Computed values

Formula	Space group	System	Functional	Remark	Work function [eV]	observed
rhombohedral Bi	R-3m	(0001) surface, 11.5 Å film	LDA	-	4.5	Bi (rhombohedral, R-3m): work function 4.2 eV
CoSi2	-	(111)-oriented film, thickness ~12 Å, Cu replacing the outermost Si atoms	LDA	-	4.8	-
Zn2NiPd	Pmmm	(110) face, 4.3 Å slab	PBE	-	4.5	-
rutile VO2	P4_2/mnm	(100) face, 9.1 Å slab	r2SCAN	-	6.0	VO2 (P21/c): work function 4.81 eV
W2GeSi3	Amm2	(010) face, 9.2 Å slab	PW91	-	4.5	-
PtSeTe	P3m1	(11-20) face, 11.8 Å slab	PBE	-	4.9	-
Co2AlSi2	P-3m1	(11-20) surface, 7.8 Å film	PBEsol	-	4.9	-
Zr2Ti2NbN5	Immm	(010) surface, 8.8 Å film	PBEsol	-	2.6	-
NbAs2	C2/m	(100) face, 16.4 Å slab	HSEsol	-	4.9	-
TaSe2	P6_3/mmc	nanosheet, 2 monolayers	PBE+D3(BJ)	-	5.4	TaSe2 (P63/mmc): work function 5.5 eV (film, 4 layers, in-situ ultraviolet photoemission)
Ta2Be	I4/mcm	(101) face, 9.4 Å slab	vdW-DF-C09	-	3.8	-
L12 Ni3Cu	-	(111) face, 4.0 Å slab	PBE	-	5.0	-
LiMg2	P-3m1	(10-10) surface, 10.9 Å film	PBE	-	3.0	-
NbHfCN	P4/mmm	(110) face, 9.0 Å slab	PBE	-	3.0	-
NiCoSi2	Pmn2_1	(010) face, 15.5 Å slab	r2SCAN	-	5.0	-
NbTiO4	I-4m2	(100) face, 3.9 Å slab	PBEsol	-	4.0	-
Ta	-	(111)-oriented film, thickness ~10 Å, Ti replacing the outermost Ta atoms	PBEsol	-	3.4	-
NbTa2P3	-	(10-10)-oriented film, approximately 10 Å in thickness, {11-20}-oriented in the parent hexagonal frame, tungsten in place of the outermost tantalum	LDA	-	4.6	-
rutile MoO2	-	(001) face, 8.0 Å slab	PBEsol	-	4.1	MoO2 (monoclinic distorted rutile, P21/c): work function 5.15 eV (VLEED)
TiHfTeSe3	-	nanosheet	PBE	doubtful	5.1	-
GaLiNaH2	-	(110)-oriented film, ca. 8 Å thick, in the ordered crystal's own setting, outermost Na sites occupied by Ag	PBE	-	3.4	-
BiNa	P4/mmm	(110) face, 12.0 Å slab	PBEsol	-	3.5	-
IrNa4O4	I4/m	(001) face, 4.7 Å slab	PBEsol	-	3.1	-
AlGa3SrBa	P3m1	(11-20) face, 4.4 Å slab	PBEsol	-	3.0	-
CoSe	P6_3/mmc	(11-20) face, 3.5 Å slab	r2SCAN	-	4.6	-
D022 Al3Nb	-	(100) face, 3.8 Å slab	PBEsol	-	4.2	-
MnP-type PdGe	Pnma	(001) surface, 6.3 Å film	LDA	-	4.7	-
VTiGeSi3	C2	(100) face, 8.2 Å slab	PBE	-	4.1	-
SnIn3Au2	R-3m	(10-11) face, 8.0 Å slab	vdW-DF-C09	-	4.1	-
Al2RhOs	Fm-3m	(110) face, 12.7 Å slab	PBE	-	4.8	-
RhCo	P-6m2	(11-20) surface, 6.5 Å film	vdW-DF-cx	-	4.3	-
IrMn3	P6_3/mmc	(10-10) face, 13.4 Å slab	r2SCAN+rVV10	doubtful	5.0	-